Simulation summary

Y<sub>2</sub>C electride ((0001)-plane biaxial strain: +0.8%) was studied in hybrid DFT (HSE06) (remark: without LO-TO splitting), where its top zone-centre optical mode equals 392 cm⁻¹. Within SevenNet-0 (machine-learned potential), ordered Hf<sub>0.5</sub>Ti<sub>0.5</sub>N in No. 141 (remark: without LO-TO splitting) is found to have a top zone-centre optical mode of 456 cm⁻¹. YAgOSe in No. 166 was studied in DFT (PBEsol), where its hole effective mass (harmonic mean over directions) equals 0.914 m₀, its G<sub>H</sub> equals 41.49 GPa, its isotropic Young's modulus in the Voigt–Reuss–Hill (VRH) scheme equals 109.3 GPa, its C<sub>11</sub> equals 142.1 GPa and its C<sub>12</sub> equals 78.19 GPa. Within DFT (PBEsol), Cs<sub>4</sub>Ag<sub>2</sub>CuAuTe<sub>4</sub> in No. 44 is found to have a speed of sound (shear waves, polycrystal) of 1.608 km s⁻¹ and an elastic Debye temperature θ<sub>D</sub> of 163.0 K. NbTi3Ge2 in I4mm was studied in DFT (r2SCAN), where its average volume per atom equals 16.3 Å^3/atom. Within DFT (PBEsol), Ti2NbMoN2 in P4mm (remark: doubtful: the cells may differ in a second way, such as a distortion that only some of them made, so their differences needn't come from the stated change) is found to have a ΔE<sub>mix</sub> vs. P4/nmm TiMoN and P4/nmm TiNbN of 40.39 meV per atom. the La-Au-In compound LaAuIn<sub>5</sub> in No. 123 was studied in DFT (PBEsol) (remark: without LO-TO splitting), where its top zone-centre optical mode equals 155 cm⁻¹. Within r2SCAN+D3(BJ), Hf<sub>2</sub>TiSe<sub>3</sub>Te<sub>3</sub> in No. 156 (at 1.5 gigapascals) is found to have a lowest ω<sub>opt</sub>(Γ) (< 0 if imaginary) of 22.38 cm⁻¹. Within DSH, the zinc hafnium oxide ZnHfO<sub>3</sub> in No. 161 is found to have a computed bandgap energy of 6.50 eV. Within hybrid DFT (HSE06), HfZrTi2Ta4Ge4 in Amm2 (at 16 GPa) is found to have a N(E) within ~0.4 eV of E<sub>F</sub> of 0.384 states/eV per atom. CdAt<sub>3</sub> in No. 5 was studied in DFT (r2SCAN), where its CBM effective mass equals 0.41 m₀. ordered In<sub>0.5</sub>Ga<sub>0.5</sub>As<sub>0.5</sub>P<sub>0.5</sub> in No. 115 was studied in hybrid DFT (HSE06), where its average volume per atom equals 24.3 Å^3/atom. Within SOGGA, the Y-Ru-In compound Y<sub>3</sub>Ru<sub>2</sub>In in No. 123 is found to have a N(E) within ~0.4 eV of E<sub>F</sub> of 0.545 states/eV per atom. ordered RbSnP<sub>0.5</sub>Sb<sub>0.5</sub> in No. 156 was studied in MACE-MPA-0 (machine-learned potential), where its bulk modulus B equals 26 GPa. Within GW (G0W0 from HSE06), Rb2NaScCl6 in Fm-3m is found to have a computed bandgap energy of 7.88 eV. Within DFT (LDA), TaRuCoZn in F-43m (remark: without LO-TO splitting) is found to have a top zone-centre optical mode of 241 cm⁻¹. the nickel tantalum oxide NiTa<sub>2</sub>O<sub>6</sub> in No. 136 was studied in DFT (r2SCAN), where its average volume per atom equals 11.3 Å^3/atom. In experiments on it, the volume is 11.33 Å³/atom (diffraction). Within hybrid DFT (HSE06), Cd<sub>3</sub>Ga<sub>3</sub>Sb<sub>3</sub>Se<sub>2</sub>S in No. 8 is found to have a largest normal-mode wavenumber at the simulation cell's Brillouin-zone center of 296.8 cm⁻¹ and a ΔE<sub>mix</sub> vs. R3m CdGaSbSe and R3m CdGaSbS of -0.058 meV per atom. Within DFT (PBEsol), Al3InAsBi3 in Pmm2 is found to have a ΔH<sub>f</sub> of 0.01 eV atom⁻¹. Within r2SCAN+D3(BJ)-ATM, CdSiN<sub>2</sub> in No. 122 is found to have a lowest ω<sub>opt</sub>(Γ) (< 0 if imaginary) of 127.5 cm⁻¹, an average high-frequency dielectric constant of 5.330, a n<sub>avg</sub> (long-wavelength limit, mean over directions) of 2.309 and a signed birefringence (n<sub>ε</sub> − n<sub>ω</sub>) of -0.063. Within HISS, ordered PbCdS<sub>1.5</sub>Te<sub>0.5</sub> in No. 6 (uniaxially strained by +4.5% along [010]) is found to have a computed bandgap energy of 1.98 eV. Within PET-OMAD-S (machine-learned potential), the hafnium zirconium niobium nitride Hf<sub>2</sub>Zr<sub>3</sub>NbN<sub>6</sub> in No. 187 is found to have a bulk modulus B of 245 GPa. Within DFT (PBEsol), the La-Pt-Cu compound LaPtCu<sub>2</sub> in No. 160 is found to have a lowest ω<sub>opt</sub>(Γ) (< 0 if imaginary) of 77.01 cm⁻¹. Within DFT (r2SCAN), Ni2CuGa in P4/mmm (+2.25% shear strain between [110] and [001]) is found to have a mean nearest-neighbor separation of 2.469 Å, a minimum first-shell distance around Ga of 2.469 Å and a longest center-to-vertex distance in the Ga coordination polyhedron of 2.594 Å. Tl<sub>3</sub>Ga<sub>3</sub>SSe<sub>5</sub> in No. 8 was studied in r2SCAN+D3(BJ), where its mean distance between the thallium site and the 4 closest atoms equals 2.720 Å. Within PET-OMAD-S (machine-learned potential), the Hg-Cu compound HgCu<sub>4</sub> in No. 87 is found to have a bulk modulus B of 138 GPa. the Mg-Rh-Ga compound Mg<sub>3</sub>RhGa<sub>2</sub> in No. 71 (uniaxially strained by +1% along [100]) was studied in DFT (r2SCAN), where its lattice parameter along the a axis equals 3.300 Å, its cell length b equals 4.357 Å, its length of lattice vector c equals 14.90 Å, its D<sub>calc</sub> equals 4.886 g cm⁻³, its mean nearest-neighbor separation equals 2.646 Å and its minimum first-shell distance around Rh equals 2.525 Å. the rubidium cadmium fluoride Rb<sub>2</sub>CdF<sub>4</sub> in No. 139 was studied in vdW-DF3-opt1, where its hole effective mass (harmonic mean over directions) equals 0.963 m₀. K<sub>2</sub>Bi<sub>2</sub>O<sub>2</sub>SSe in No. 99 was studied in DFT (PBEsol), where its hole effective mass (harmonic mean over directions) equals 1.028 m₀. Within MACE-MPA-0 (machine-learned potential), KSeO<sub>2</sub>F in No. 11 (uniaxially strained by +0.8% along [100]) (remark: without LO-TO splitting) is found to have a top zone-centre optical mode of 843 cm⁻¹. ordered In<sub>0.75</sub>Al<sub>0.25</sub>As in No. 115 was studied in PET-OMat-S (machine-learned potential), where its average lattice thermal conductivity at room temperature equals 13.93 W/(m K), its lattice thermal conductivity κ<sub>⊥</sub> (normal to c) at room temperature equals 15.15 W/(m K), its κ<sub>L</sub> along the c axis at room temperature equals 11.48 W/(m K) and its mean phonon thermal conductivity κ<sub>ph</sub> at room temperature, excluding phonon-isotope scattering equals 13.94 W/(m K). Within DFT (PBEsol), Ta<sub>3</sub>Fe<sub>3</sub>Ni<sub>3</sub>Al<sub>2</sub>Ga in No. 44 is found to have a ΔH<sub>f</sub> of -0.36 eV atom⁻¹.